{"formula": "ordered Sr₀.₅Ca₀.₅AuGa", "sg": "P3̄m1", "case": "-1% uniaxial strain along [0001]", "xc": "OFR2", "volume per atom [Å3/atom]": 22.4}
{"formula": "KInS2", "sg": "Pna21", "xc": "PBEsol", "volume per atom [Å3/atom]": 27.9, "experiment": "KInS2 (C2/c): volume 27.91 Å³/atom (diffraction)"}